{"formula": "TaMoN2I2", "sg": "P-6m2", "xc": "LDA", "electronic density of states near the Fermi level (within about 0.2 eV) [states/eV per atom]": 0.705}
{"formula": "WMoS2Se2", "sg": "P3m1, No. 156", "case": "-1.2% biaxial strain in the (0001) plane", "xc": "PBE+D3(BJ)", "remark": "doubtful: the gap is so narrow that the bands may be inverted", "direction-averaged hole mass m_h (harmonic mean) [m0]": 0.788}
{"formula": "Sb2SeTe2", "sg": "R3m, No. 160", "xc": "PET-OMAD-S+D3(BJ) (machine-learned potential)", "E − E(C2/m) [meV per atom]": -20.12}
{"formula": "BaTiO3", "sg": "Amm2", "case": "-1.2% biaxial strain in the (100) plane", "xc": "PBE", "d_max from Ti to its first coordination shell [Å]": 2.015, "out-of-plane strain normal to (100) [%]": 0.835}
{"formula": "MgSiPAs", "sg": "R3m, No. 160", "case": "-1.5% biaxial strain in the (0001) plane", "xc": "PBEsol", "average volume per atom [Å^3/atom]": 21.7}
{"formula": "Li4AuCuSb2", "sg": "R3m, No. 160", "case": "+2% biaxial strain in the (0001) plane", "xc": "optB88-vdW", "average volume per atom [Å^3/atom]": 17.9}
{"formula": "HgV2P4O14", "sg": "P-1", "case": "-3% biaxial strain in the (010) plane, other dimensions held", "xc": "PBE", "remark": "doubtful", "strain energy per atom [meV per atom]": 14.33, "average in-plane stress (tensile positive) [GPa]": -5.514}
{"formula": "Sc2O3", "sg": "Pna2_1, No. 33", "xc": "PBE", "remark": "doubtful: it includes the strain energy of another functional's geometry", "E_f [eV atom⁻¹]": -3.57, "experimental value": "Sc2O3 (Ia-3): formation enthalpy = -1908 kJ/mol (298 K, Kubaschewski thermochemical tables)"}
{"formula": "MnS", "sg": "R-3m", "case": "-2.25% biaxial strain in the (0001) plane", "xc": "PBE", "net spin moment [μB per atom]": 0.00}
{"formula": "GeZrN2", "sg": "P-6m2", "xc": "PET-OMat-S (machine-learned potential)", "average volume per atom [Å^3/atom]": 12.9}
{"formula": "CdAl3", "sg": "P-6m2, No. 187", "xc": "r2SCAN", "bulk elastic modulus [GPa]": 78}
{"formula": "NiAgAl3", "sg": "P3m1, No. 156", "xc": "PBEsol", "D_calc [g cm⁻³]": 5.373, "mean nearest-neighbor separation [Å]": 2.473, "lattice constant a [Å]": 4.166, "c-axis lattice parameter [Å]": 5.089, "avg. NN distance at the Ag site (11 neighbors) [Å]": 2.695}
{"formula": "rock-salt LaAs", "sg": "Fm-3m, No. 225", "xc": "PBE", "remark": "doubtful", "electronic density of states near the Fermi level (within about 0.2 eV) [states/eV per atom]": 0.103}
{"formula": "CaYb", "sg": "Pmmn, No. 59", "case": "-0.75% uniaxial strain along [100]", "xc": "PBEsol", "d_max from Ca to its first coordination shell [Å]": 3.823, "strain averaged over the two transverse directions [%]": 0.238}
{"formula": "WMoSe3Te", "sg": "P3m1, No. 156", "xc": "SCAN", "calculated VBM–CBM gap [eV]": 0.77}
{"formula": "TlGaTeSe", "sg": "Amm2, No. 38", "xc": "MACE-MPA-0 (machine-learned potential)", "average volume per atom [Å^3/atom]": 30.6}
{"formula": "TaW", "sg": "Cmmm", "case": "+2.4% biaxial strain in the (001) plane", "xc": "PBE", "electronic density of states near the Fermi level (within about 0.2 eV) [states/eV per atom]": 0.741, "average band velocity magnitude at E_F [10⁵ m/s]": 6.405, "strain energy per atom [meV per atom]": 17.86, "average in-plane stress (tensile positive) [GPa]": 7.257}
{"formula": "ordered Sn0.1Ge0.7Si0.2", "sg": "R3m, No. 160", "case": "+0.75% biaxial strain in the (0001) plane", "xc": "GFN1-xTB (tight binding)", "calculated VBM–CBM gap [eV]": 0.00}
{"formula": "hexagonal diamond Si", "sg": "P6_3/mmc, No. 194", "xc": "PW91", "average volume per atom [Å^3/atom]": 20.4, "experimental value": "Si (Fd-3m): volume = 20.02 Å³/atom (298 K, diffraction)"}
{"formula": "LiAsP3O10H", "sg": "C2", "xc": "PBEsol", "E_f [eV atom⁻¹]": -1.90}
{"formula": "WCrP4", "sg": "Cm", "xc": "PBE", "average volume per atom [Å^3/atom]": 13.9}
{"formula": "MgZn2S2Se", "sg": "P3m1, No. 156", "xc": "PBE", "static ε_r": 8.9}
{"formula": "zinc-blende AlAs", "sg": "F-43m, No. 216", "case": "+1% biaxial strain in the (001) plane, other dimensions held", "xc": "GLLB-SC", "remark": "doubtful: the result may have an error that comes from the set-up or the analysis", "electron effective mass [m0]": 0.35, "experimental value": "unstrained AlAs (zincblende, F-43m): electron mass = 0.35 m_e (X minimum)"}
{"formula": "fcc Pt", "xc": "revTPSS", "second-order elastic constant C44 [GPa]": 78.93, "experimental value": "C44 = 76.5 GPa (fcc)"}